A Sb_Zn center (site 2 of 3) in Mg3Zn3S4Se2 (space group P3m1) (1 out of 12) was studied in r²SCAN+D3(BJ), where its computed widest DOS gap near the Fermi level EF equals 0.615 eV and its computed energy of the lowest unoccupied state relative to the highest occupied state equals 0.615 eV.
Within HSE06 hybrid DFT, a neutral In_Al center in InGa2AlSb4 (space group I-42m) (supercell size: 32 atoms) is found to have a computed widest DOS gap near the Fermi level EF of 0.769 eV and a computed energy of the lowest unoccupied state relative to the highest occupied state of 0.769 eV.
Ba3Y4O9 (space group R3) was studied in vdW-DF3-opt2, where its computed widest DOS gap near the Fermi level EF equals 3.261 eV and its computed energy of the lowest unoccupied state relative to the highest occupied state equals 3.261 eV. Experimentally, it has a band gap of 5.59 eV (powder, diffuse reflectance).
InGa7P7As (space group Cm) was studied in DD-RSH-CAM, where its computed widest DOS gap near the Fermi level EF equals 2.169 eV and its computed energy of the lowest unoccupied state relative to the highest occupied state equals 2.169 eV.
trigonal lithium niobate was studied in DD-r²SCANH, where its computed widest DOS gap near the Fermi level EF equals 5.709 eV and its computed energy of the lowest unoccupied state relative to the highest occupied state equals 5.709 eV. Measurements on it find a band gap of 4.0 eV (trigonal).
Within r²SCAN+rVV10, a Bi_Hf center (site 2 of 2) in HfSnO4 (space group Pmmm) (1 out of 4) (remark: doubtful) is found to have a computed widest DOS gap near the Fermi level EF of 0.994 eV.
Within HSE06 hybrid DFT, Rb2NaAs (space group P63/mmc) is found to have a computed widest DOS gap near the Fermi level EF of 0.644 eV and a computed energy of the lowest unoccupied state relative to the highest occupied state of 0.644 eV.
A Ge_In center (site 4 of 4) in In4Se3S (space group Pmm2) (1 out of 16) was studied in HSE06+D3(BJ) (remark: doubtful), where its computed widest DOS gap near the Fermi level EF equals 0.288 eV, its net spin magnetisation per cell equals 0.500 μ_B and its max. atomic spin moment ms equals 0.079 μ_B.
Within CAM-B3LYP, Sc3In3TiSe8 (space group R-3m) (remark: doubtful) is found to have a computed widest DOS gap near the Fermi level EF of 2.636 eV and a computed energy of the lowest unoccupied state relative to the highest occupied state of 2.636 eV.
A Pb_Ge center in hafnium germanate (space group I41/a) (1 out of 4) was studied in HISS, where its computed widest DOS gap near the Fermi level EF equals 5.458 eV and its computed energy of the lowest unoccupied state relative to the highest occupied state equals 5.458 eV.
Within optB88-vdW, a Hg_Cd center (site 5 of 6) in Cd2SSe (space group Pmm2) (1 out of 16) is found to have a computed widest DOS gap near the Fermi level EF of 0.476 eV and a computed energy of the lowest unoccupied state relative to the highest occupied state of 0.476 eV.
Within PBEsol0, BeAg2GeSe4 (space group I-4) is found to have a computed widest DOS gap near the Fermi level EF of 2.242 eV and a computed energy of the lowest unoccupied state relative to the highest occupied state of 2.242 eV.
Within DFT (PBEsol), a Cr_Zn center in sphalerite (zinc sulfide) (1 out of 16) is found to have a computed widest DOS gap near the Fermi level EF of 0.855 eV and a computed energy of the lowest unoccupied state relative to the highest occupied state of 0.000 eV. Measurements on undoped ZnS (zinc blende, F-43m) find a band gap of 3.7 eV.
A neutral Ti_Hf center (site 2 of 3) in Hf3TiSSe7 (space group P3m1) (supercell size: 36 atoms) was studied in B3PW91, where its computed widest DOS gap near the Fermi level EF equals 1.099 eV and its computed energy of the lowest unoccupied state relative to the highest occupied state equals 1.099 eV.
A Re_Sb center in rhombohedral antimony telluride (space group R-3m) (1 out of 14) was studied in HSE06 hybrid DFT (remark: doubtful: a hybrid seldom loses a moment, so this one has probably kept a false state from its start), where its computed widest DOS gap near the Fermi level EF equals 0.551 eV, its computed energy of the lowest unoccupied state relative to the highest occupied state equals 0.551 eV, its net spin magnetisation per cell equals 0.000 μ_B and its max. atomic spin moment ms equals 0.000 μ_B. Measurements on undoped Sb2Te3 (rhombohedral, R-3m) find a band gap of 0.3 eV.
Ba2GeAs2 (space group P21/c) was studied in AM05, where its computed widest DOS gap near the Fermi level EF equals 0.559 eV and its computed energy of the lowest unoccupied state relative to the highest occupied state equals 0.559 eV.
Within HSE06+D3(BJ), Hf2ZrSnSe8 (space group P3m1) is found to have a computed widest DOS gap near the Fermi level EF of 1.044 eV and a computed energy of the lowest unoccupied state relative to the highest occupied state of 1.044 eV.
Within r2SCAN meta-GGA, a Cl_O center (site 2 of 5) in K2MgH4Cr2O10 (space group P-1) (1 out of 20) (remark: doubtful) is found to have a computed widest DOS gap near the Fermi level EF of 2.116 eV.
Within SOGGA, an In_B center in Ag2AlBS4 (space group I-4) (1 out of 5) is found to have a computed widest DOS gap near the Fermi level EF of 1.828 eV and a computed energy of the lowest unoccupied state relative to the highest occupied state of 1.828 eV.
Within HSE06 hybrid DFT, Ca3Ga2O6 (space group I4/mmm) is found to have a computed widest DOS gap near the Fermi level EF of 3.285 eV and a computed energy of the lowest unoccupied state relative to the highest occupied state of 3.285 eV.
In2Ga2S3Se (space group R3m) was studied in v2-sregTM, where its computed widest DOS gap near the Fermi level EF equals 1.141 eV and its computed energy of the lowest unoccupied state relative to the highest occupied state equals 1.141 eV.
Rb3PoH (space group R-3m) was studied in SCAN0, where its computed widest DOS gap near the Fermi level EF equals 3.763 eV and its computed energy of the lowest unoccupied state relative to the highest occupied state equals 3.763 eV.
Na2MnSnBr6 (space group R3) was studied in MS1, where its computed widest DOS gap near the Fermi level EF equals 2.457 eV and its computed energy of the lowest unoccupied state relative to the highest occupied state equals 2.457 eV.
Al substituting for Cd in cinnabar-type CdTe (space group P3121) (1 in 12) was studied in mTASK, where its computed widest DOS gap near the Fermi level EF equals 1.164 eV and its computed energy of the lowest unoccupied state relative to the highest occupied state equals 0.000 eV. In experiments on undoped CdTe (F-43m), the band gap is 1.45 eV (bulk).